Simulation summary

At the MACE-MPA-0 (machine-learned potential) level, HfNi5 in Cmmm (remark: without LO-TO splitting) shows a highest optical phonon frequency at Γ of 224 cm-1. At the r2SCAN+D3(BJ) level, TlIn3H4S4 in P1 (remark: without LO-TO splitting) shows a highest optical phonon frequency at Γ of 4362 cm-1. According to r2SCAN meta-GGA, calcium metavanadate in C2/m (-1% uniaxial strain along [001]) (remark: without LO-TO splitting) has a highest optical phonon frequency at Γ of 1003 cm-1. In the lab, unstrained CaV2O6 (C2/m) shows a highest zone-centre phonon of 958 cm⁻¹ (powder, Raman spectroscopy). At the DFT (PBEsol) level, barium titanium sulfide in C2/m (remark: without LO-TO splitting) shows a highest optical phonon frequency at Γ of 405 cm-1. As measured, BaTiS3 (hexagonal room-temperature phase, P63cm) has a highest zone-centre phonon of 385 cm⁻¹ (300 K, polarized Raman). At the DFT (PBEsol) level, Ba4PCl5 in Immm (remark: without LO-TO splitting) shows a highest optical phonon frequency at Γ of 220 cm-1. At the r2SCAN meta-GGA level, Rb2GeSeTe in P21/m (remark: without LO-TO splitting) shows a highest optical phonon frequency at Γ of 256 cm-1. According to r2SCAN meta-GGA, In3AlSbAs3 in Pmm2 (at 2 GPa) (remark: without LO-TO splitting) has a highest optical phonon frequency at Γ of 346 cm-1. At the r2SCAN meta-GGA level, PdAu4Sn in C2/m (+1.5% biaxial strain in the (010) plane) (remark: without LO-TO splitting) shows a highest optical phonon frequency at Γ of 137 cm-1. According to PET-OMAD-S (machine-learned potential), Ga5Sb3Se3 in Pmm2 (remark: without LO-TO splitting) has a highest optical phonon frequency at Γ of 269 cm-1. According to HISS, SrCaIr4Ge4 in Cmmm (+1.5% biaxial strain in the (001) plane) (remark: without LO-TO splitting) has a highest optical phonon frequency at Γ of 258 cm-1. According to MACE-MPA-0 (machine-learned potential), SrBi2ZrO6 in R-3 (remark: without LO-TO splitting) has a highest optical phonon frequency at Γ of 603 cm-1. According to HSE06 hybrid DFT, BaNi in P63/mmc (remark: without LO-TO splitting) has a highest optical phonon frequency at Γ of 212 cm-1. According to DFT (PBEsol), MnIn in P6/mmm (+2% uniaxial strain along [11-20], other dimensions held) (remark: without LO-TO splitting) has a highest optical phonon frequency at Γ of 247 cm-1. According to optB88-vdW, α-tin monoxide in P4/nmm (-2% uniaxial strain along [110]) (remark: without LO-TO splitting) has a highest optical phonon frequency at Γ of 463 cm-1. At the DFT (PBEsol) level, Mg4Cd2TeSe5 in P1 (remark: without LO-TO splitting) shows a highest optical phonon frequency at Γ of 291 cm-1. At the PET-OMat-S (machine-learned potential) level, rubidium hexafluorobromate in R-3m (-1.5% biaxial strain in the (10-10) plane) (remark: without LO-TO splitting) shows a highest optical phonon frequency at Γ of 539 cm-1. In the lab, unstrained RbBrF6 (R-3) shows a highest zone-centre phonon of 564 cm⁻¹ (powder, Raman spectroscopy at room temperature). According to WC, ZrPtIn in P-62m (remark: without LO-TO splitting) has a highest optical phonon frequency at Γ of 207 cm-1. According to r2SCAN+D4, lithium aluminum disulfide in P6_3/mmc (remark: without LO-TO splitting) has a highest optical phonon frequency at Γ of 682 cm-1. According to HSE06 hybrid DFT, CuIn2SnBi in P3m1 (on the lattice of AuIn2SnBi) (remark: without LO-TO splitting) has a highest optical phonon frequency at Γ of 132 cm-1. At the r2SCAN meta-GGA level, GaB4As4Sb in Imm2 (remark: without LO-TO splitting) shows a highest optical phonon frequency at Γ of 672 cm-1. At the r2SCAN meta-GGA level, NaAgGa2S2Te2 in C2 (remark: without LO-TO splitting) shows a highest optical phonon frequency at Γ of 338 cm-1. At the optB88-vdW level, VIr3 in Pm-3m (remark: without LO-TO splitting) shows a highest optical phonon frequency at Γ of 176 cm-1. According to r2SCAN meta-GGA, 10H-silicon carbide in P3m1 (+1% uniaxial strain along [0001]) (remark: without LO-TO splitting) has a highest optical phonon frequency at Γ of 948 cm-1. Measurements on unstrained SiC (3C (zinc blende), F-43m) find a highest zone-centre phonon of 797.5 cm⁻¹ (292 K, FTIR reflectance). According to PET-OMAD-S (machine-learned potential), Zn5Cu3 in P4/mmm (remark: doubtful: it relaxed to a cell whose proportions differ from the given one's by over 8%; without LO-TO splitting) has a highest optical phonon frequency at Γ of 232 cm-1.